Compound	Symmetry	System	Functional	Remark	Result	measured
ordered Hf<sub>0.5</sub>Ti<sub>0.5</sub>S<sub>1.75</sub>Se<sub>0.25</sub>	Cm, No. 8	-	DFT-r2SCAN	-	D<sub>calc</sub> 4.809 g/cm³; average distance from each atom to its closest neighbor 2.434 Å; a-axis length 12.26 Å; unit-cell edge length b 7.343 Å; c lattice constant 7.030 Å; conventional unit cell angle β 124.4 degrees	-
ZnNSe3	C2/m	at 4.5 GPa	DFT (LDA)	-	calculated band gap 0.00 eV	-
Ti<sub>2</sub>BiKO<sub>6</sub>	Pmm2, No. 25	-	DFT-PBEsol	-	volume 12.6 Å³ per atom	-
SnPb<sub>4</sub>Se<sub>3</sub>Te<sub>2</sub>	Cm, No. 8	-	PET-OMAD-S (machine-learned potential)	-	formation energy per atom -0.44 eV per atom	-
SbGaP<sub>2</sub>	P-4m2, No. 115	-	PET-MAD-S 1.6 (machine-learned potential)	-	volume 24.7 Å³ per atom	-
ScIn<sub>6</sub>BN<sub>8</sub>	P-42m, No. 111	-	MACE-MPA-0 (machine-learned potential)	-	formation energy per atom -0.17 eV per atom	-
Ga<sub>2</sub>InScO<sub>6</sub>	R3, No. 146	+4.5% shear, axes [1-100] and [11-20]	DFT-PBE	doubtful	hole effective mass (harmonic mean over directions) 1.723 m0	-
Bi5Sb3Te12	Pm	-	PW91	-	calculated lowest direct bandgap 0.706 eV	-
Sc<sub>2</sub>O<sub>2</sub>Se	I4/mmm, No. 139	-	DFT (LDA)	-	lowest q = 0 optical phonon frequency ν<sub>opt</sub> (minus sign if imaginary) 48.63 1/cm	-
Al<sub>4</sub>InScN<sub>6</sub>	Cm, No. 8	+0.75% (010) biaxial strain	DFT-PBEsol	-	volume 11.9 Å³ per atom	-
Sn<sub>2</sub>Li<sub>2</sub>O<sub>5</sub>	Ccc2, No. 37	+0.5% strain applied along the [010] axis	MACE-MPA-0 (machine-learned potential)	-	strain-induced change in total energy 0.075 meV atom⁻¹; uniaxial stress (+ tensile, − compressive) 0.308 GPa	-
MoTiN<sub>2</sub>	P-3m1, No. 164	+1% (0001) biaxial strain	DFT-r2SCAN	doubtful	density of states within about 0.2 eV of the Fermi energy 0.320 states/eV per atom	-
BaSi (barium monosilicide)	Cmcm, No. 63	-	DFT-PBE	-	a-axis length 5.053 Å; unit-cell edge length b 12.15 Å; c lattice constant 4.152 Å; D<sub>calc</sub> 4.311 g/cm³; average distance from each atom to its closest neighbor 2.962 Å; minimum first-shell distance around Ba 3.417 Å	a = 5.028, b = 11.929, c = 4.131 Å (diffraction, on the paper's own axes), density 4.433 g/cm³ (X-ray)
LaTeCl	P6<sub>3</sub>mc, No. 186	-	PET-MAD-S 1.6+D3(BJ) (machine-learned potential)	-	volume 33.3 Å³ per atom	-
LiNaSiH<sub>6</sub>	F-43m, No. 216	+1% strain applied along the [111] axis	GW (G0W0 from PBE)	-	calculated lowest direct bandgap 4.211 eV	-
ordered K<sub>0.5</sub>Na<sub>0.5</sub>H	P4/mmm, No. 123	-	DFT-r2SCAN	-	volume 18.5 Å³ per atom	-